formula  symmetry  system  functional  remark  result  lab value
γ-MoC  -  +0.5% axial strain in the [0001] direction  MACE-MPA-0 (machine-learned potential)  without LO-TO splitting  top optical phonon 504 cm⁻¹  -
trigonal SnPtSe4  P3m1  -  PBE+rVV10L  -  density of states within about 0.2 eV of the Fermi level 0.142 states/eV per atom  -
rhombohedral TaNb3Co8  R3m  biaxially strained by -2% in the (0001) plane  DFT-PBE  -  strain normal to the (0001) plane 1.471 %  -
orthorhombic PbHg4S5  Imm2  biaxially strained by +2% in the (100) plane  DFT-PBE  -  computed band gap 0.70 eV  -
tetragonal Zr2GeSiO8  I-4  biaxially strained by -2% in the (100) plane  HSE06@PBE  -  computed band gap 6.00 eV  -
orthorhombic W2GeSi3  Imma  at 1.5 GPa  DFT-PBE  -  volume 14.0 Å³ per atom  -
w-BN  -  -  DFT-HSE06  -  computed band gap 6.54 eV  BN (hexagonal, P63/mmc): band gap 6.4 eV (approximate)
Rb3PdFeO4  Cmcm  -  PBE+U  -  volume 20.4 Å³ per atom  -
trigonal InGaNAs  P3m1  -  revTPSS  -  density of states at the Fermi level 0.332 states/eV per atom; mean Fermi velocity 4.595 10⁵ m/s  -
cubic NdGa3  Pm-3m  biaxially strained by -1.6% in the (001) plane  r²SCAN+rVV10  -  density of states within about 0.4 eV of the Fermi level 0.663 states/eV per atom  -
monoclinic Mo2SbS2  P2_1/m  -3% biaxial (001) strain at constant perpendicular cell length  RPBE  -  density of states within about 0.2 eV of the Fermi level 0.315 states/eV per atom  -
tetragonal TaAl  P4/mmm  -  DFT-r2SCAN  -  mean Fermi velocity 5.771 10⁵ m/s; Drude plasma energy (mean over directions) 5.514 eV; Drude plasma energy (in the basal plane) 4.842 eV; Drude plasma energy (along c) 6.657 eV; resistivity times mean free path, ρλ (mean over directions) 12.86 10⁻¹⁶ Ω m²; resistivity times mean free path, ρλ (in the basal plane) 15.96 10⁻¹⁶ Ω m²  -
orthorhombic Li2VSe2  Fmm2  biaxially strained by +2% in the (001) plane  PW91  -  computed band gap 0.00 eV  -
spinel HgCr2S4  -  -  DFT-PBE  -  largest spin moment on one atom 2.738 μB  ordered moment 2.71 μB (for Cr, 4.2 K)
InBCO  -  freestanding sheet  DFT-PBEsol  -  mean electron mass 0.50 electron masses  -
triclinic Cr8Ag5O16  P-1  -  PBE+U  -  volume 13.0 Å³ per atom  -
orthorhombic Hf2ZrTiO8  Cmmm  biaxially strained by +1.2% in the (010) plane  PET-OMat-S (machine-learned potential)  -  energy relative to the unstrained cell 5.664 meV/atom; mean in-plane stress, positive in tension 6.006 GPa  -
tetragonal Ca2ZrRuO6  P4/mmm  -  AM05  not the ground state; doubtful: it includes the strain energy of another functional's geometry  energy of formation -2.47 eV per atom  -
CaMgAsI  Pmm2  +1.5% biaxial strain in the (001) plane  LAK  -  computed band gap 1.72 eV  -
cubic ZrSi  Fm-3m  -  DFT-PBEsol  -  longitudinal speed of sound in a polycrystal 5.973 km/s; transverse speed of sound in a polycrystal 3.042 km/s; elastic Debye temperature 379.8 K  -
tetragonal SiO2  I-4  -  HSEsol  -  computed smallest direct gap 7.464 eV  SiO2 (P42/mnm): optical gap 8.75 eV (single crystal, 290 K, optical absorption threshold)
orthorhombic GeSi2O6  C222  -  DFT-r2SCAN  -  longest distance from Ge to its first shell of neighbours 1.727 Å  -
MnAl3O6  R3  -  DFT-PBE  -  net moment 0.40 μB per atom  -
orthorhombic AlTaO4  Pbcn  -  DFT-PBEsol  -  computed band gap 3.36 eV  -